GW (G₀W₀@r²SCAN) gives B13C3N12 in #164 (start: r²SCAN) a calculated band-gap energy of 2.13 eV.
r²SCAN+rVV10 gives TiS5(041) surface in #63 a surface formation energy of 0.26 J/m².
HSE predicts that Li2Ca2SbAs in #26 has a calculated band-gap energy of 1.55 eV.
r²SCAN+rVV10 gives Nb5MoSb4Te10 in #42 a formation energy per atom of -0.41 eV/atom.
HSE predicts that Li3TaO4 in #12 has a calculated band-gap energy of 6.04 eV. Experimentally, Li3TaO4 (alloy, Fm-3m) has a band gap of 4.65 eV.
r²SCAN predicts that MgSc5Nb6O24 in #2 has a magnetic moment per atom of 0.00 μ_B/atom.
r²SCAN+rVV10 predicts that BAs(11-26) surface in #166 has a surface formation energy of 1.50 J/m².
r²SCAN predicts that the (001) surface of HfNiAl in Imma (no spin) has an electron work function of 3.80 eV.
r²SCAN gives a H interstitial in 2H-LiTaS2 in #194 an interstitial hydrogen binding energy of -1.24 eV, a relaxation volume of one H interstitial of 3.8 Å^3 and a change in total magnetic moment of the cell on adding one H atom of 0.00 μ_B.
r²SCAN, without spin-orbit coupling, over all directions predicts that Cu3GaAl10O18 in P1 has a CBM effective mass of 0.61 m_0.
r²SCAN+rVV10 gives SbO(SO4)F in #14 a conduction-band density of states effective mass of 0.96 m_0, a DOS effective mass m_d* for holes of 14.60 m_0, a smallest vertical gap to the next band up among states near the conduction band edge of 0.51 eV, a m*_e along the lightest axis of 0.63 m_0, a heaviest principal electron mass of 1.54 m_0 and a magnitude of the exchange splitting of the conduction band edge of 0.00 eV.
r²SCAN predicts that ZrCrGe in Pnma has a magnetic moment per atom of 0.00 μ_B/atom.
r²SCAN gives Zr3FeSb3 in #36 a density of 7.64 g/cm³, an E_hull (compound itself excluded from the hull) of 101 meV/atom, a cohesive energy of 4.79 eV/atom and a N(E_F) of 0.39 per eV per atom.
revTPSS gives YReN2 in Pnma a calculated band-gap energy of 0.00 eV.
r²SCANh predicts that TaVO5 in #62 has a calculated minimum direct energy gap of 3.43 eV, a density of 4.54 g/cm³ and an E_hull (compound itself excluded from the hull) of -40 meV/atom.
r²SCAN predicts that a neutral vacancy on the O sublattice in BiScO3 in #161 has a ΔM_tot per vacancy of 0.00 μ_B.
r²SCAN predicts that Rb2MgAlGe2 in #51 has a density of 3.08 g/cm³, an E_hull (compound itself excluded from the hull) of 150 meV/atom, a cohesive energy of 2.53 eV/atom and a N(E_F) of 0.47 per eV per atom.
DFT-LDA predicts that ZnGa2GeAs4 in #82 (compare: mixture) has a V_0 (LDA) of 21.85 Å3/atom and a LDA formation energy of -0.221 eV/atom.
r²SCAN+rVV10 predicts that Hg2Cd2TeSe3 in #115 has a formation energy per atom of -0.41 eV/atom.
r²SCAN predicts that Fe3GeSi3 in #51 has a density of 6.75 g/cm³, an E_hull (compound itself excluded from the hull) of 81 meV/atom, a cohesive energy of 4.71 eV/atom and a N(E_F) of 0.21 per eV per atom.
r²SCAN+rVV10 gives NaLi13Cu7Sn7 in #160 a volume per atom of 15.5 Å3/atom.
RPBE gives Ba2Zn2As2O(112) surface in #115 a carbon adsorption energy calculated with the RPBE functional of 4.19 eV.
r²SCAN+U gives Na2VSi2O7 in #15 a volume per atom of 11.0 Å3/atom.
HSEsol gives NaIn26As26I in R3m a volume per atom of 28.0 Å3/atom.
GGA-PBEsol gives HfNb3O6 in #148 a B_0 of 147 GPa.
r²SCAN+rVV10 predicts that Ag8Hg3HfSn3TcTe8Se8 in #5 has a B_0 of 25 GPa.
HSE predicts that ZrPdSn in F-43m has a calculated band-gap energy of 0.66 eV.
r²SCAN gives BaZnSi in #187 a density of 4.78 g/cm³, an E_hull (compound itself excluded from the hull) of -28 meV/atom, a cohesive energy of 3.19 eV/atom and a N(E_F) of 0.26 per eV per atom.
HSE gives W2Te2SeS in P21 a calculated band-gap energy of 0.00 eV.
DFT-LDA gives MoOsIrPt in #10 a magnetic moment per atom of 0.00 μ_B/atom.
B3LYP predicts that Bi2Si2O7 in P-1 (no spin) has a calculated minimum direct energy gap of 5.18 eV and a density of 6.17 g/cm³.
r²SCAN gives Pt3Cu2 in #156 a volume per atom of 14.0 Å3/atom.